Computed values

AlFeSrGe2 [P3m1] by r2SCAN => shear modulus of elasticity 36 GPa, Young's modulus 90 GPa
Ti4Sr4O11 [Amm2] by r2SCAN => ΔE_f -3.32 eV atom⁻¹
Al2Ni3Mn3Ca2B2 [P6mm] by r2SCAN => density 4.85 g/cm³, energy of cohesion 4.26 eV atom⁻¹, N(E_F) 0.407 per eV per atom
HgAgSiF7 [I2_12_12_1] by HSE06 => calculated smallest valence-to-conduction band separation at the same k-point 3.32 eV, bandgap calculated with spin–orbit coupling (SOC) 3.14 eV
SnZnSb2 [Pmma] by r²SCAN+rVV10 => net magnetic moment μ 0.00 μ_B/atom
GeTeS4 [P1] by r²SCAN+rVV10 => ΔE_f -0.17 eV atom⁻¹
Al2Au5SrAs [Pmm2] by r2SCAN => density 11.30 g/cm³, E_compound − E_competing phases 57 meV atom⁻¹, energy of cohesion 3.73 eV atom⁻¹, N(E_F) 0.21 per eV per atom
Mg2MnVO4 [Pmma], element: V by PBEsol+U+V (U and V by linear response) => PBEsol+U+V max. site moment 4.16 Bohr magnetons
SbSe3 [C2] by r²SCAN+rVV10 => calculated E_gap 0.29 eV
BaPtTe2 [P4/mbm] by r2SCAN => ΔE_f -1.19 eV atom⁻¹
Mo2BiO7 [P2_1/m] by r²SCAN+rVV10 => average volume per atom 13.6 A^3/atom
Cr2Cd2C [P-3m1], double counting: fixed, bands: r2scan, kelvin: 600 by r²SCAN+DMFT at 600 K with a fixed double counting => spectral weight on magnetic ions normalised to the total at the poorer edge of the DMFT energy gap, assigned 0 if there is no gap or a broad band sets it 0.00 %
FeTa2B2 [P4/mbm] by r2SCAN => shear modulus of elasticity 182 GPa, Young's modulus 447 GPa
NiSrN [Cmcm] by a test of r²SCAN's magnetic order (no splitting calculated) (remark: not an altermagnet) => HSE06 mean altermagnetic band splitting 0.000 eV
MnAg2BaO6 [P-1] by r²SCAN+U => density 5.74 g/cm³, E_compound − E_competing phases 38 meV atom⁻¹
Co2Cd4TlLi2NaS8 [P-3m1] by r2SCAN => net magnetic moment μ 0.00 μ_B/atom
Ta4CoC2 [Cmcm] by r2SCAN => average volume per atom 13.2 A^3/atom
PtIr2RuW [P2_1/m] by r2SCAN => density 19.81 g/cm³, E_compound − E_competing phases 98 meV atom⁻¹, energy of cohesion 7.04 eV atom⁻¹, N(E_F) 1.04 per eV per atom
Ga2Ge3N4 [R-3m] by r2SCAN => net magnetic moment μ 0.00 μ_B/atom
Rb2PdCr2Te4 [Fmmm] by r²SCAN+rVV10 => shear modulus of elasticity 10 GPa, Young's modulus 26 GPa
Rh5As4P [P21/c] by r²SCAN+rVV10 => ΔE_f -0.35 eV atom⁻¹
Mo4Fe4MnMg3O16 [P2] by r²SCAN+U => shear modulus of elasticity 66 GPa, Young's modulus 175 GPa
HfV4O6 [P-31m] by r²SCAN+U => shear modulus of elasticity 95 GPa, Young's modulus 241 GPa
CoS2 [P6_3/mmc] by r2SCAN => average volume per atom 15.5 A^3/atom; vs observed: CoS2 (Pa-3): volume 14.16 Å³/atom (295 K, diffraction)
Ga2InLaO6 [Pmc2_1] by r2SCAN => net magnetic moment μ 0.00 μ_B/atom
Re2Fe2CaSr3O11 [P4/mmm] by r²SCAN+U => net magnetic moment μ 0.00 μ_B/atom
BaHg2(AsO4)2 [C2/m] by HSE06 => calculated E_gap 3.09 eV
SrBi2Se4 [P21/m], no spin by r2SCAN => average volume per atom 31.7 A^3/atom
NaMnS2O8 [C2/m] by r²SCAN+U => calculated E_gap 1.29 eV
LaSi [Cmcm], no spin by r2SCAN => ΔE_f -0.79 eV atom⁻¹; vs observed: LaSi (Pnma): formation enthalpy -130 kJ/mol, or -0.65 eV/atom (298 K)
Y2Co3Zn14 [R-3m] by r2SCAN => highest magnetic moment on any atom 1.52 Bohr magnetons, saturation magnetization 0.00 T, magnitude of the spin polarization at the Fermi level 0.00 %, ferromagnetic stabilization energy relative to the lowest competing magnetic order -20 meV per magnetic atom
Ga2SnVO4 [P2/c] by r²SCAN+U+rVV10 => calculated E_gap 0.00 eV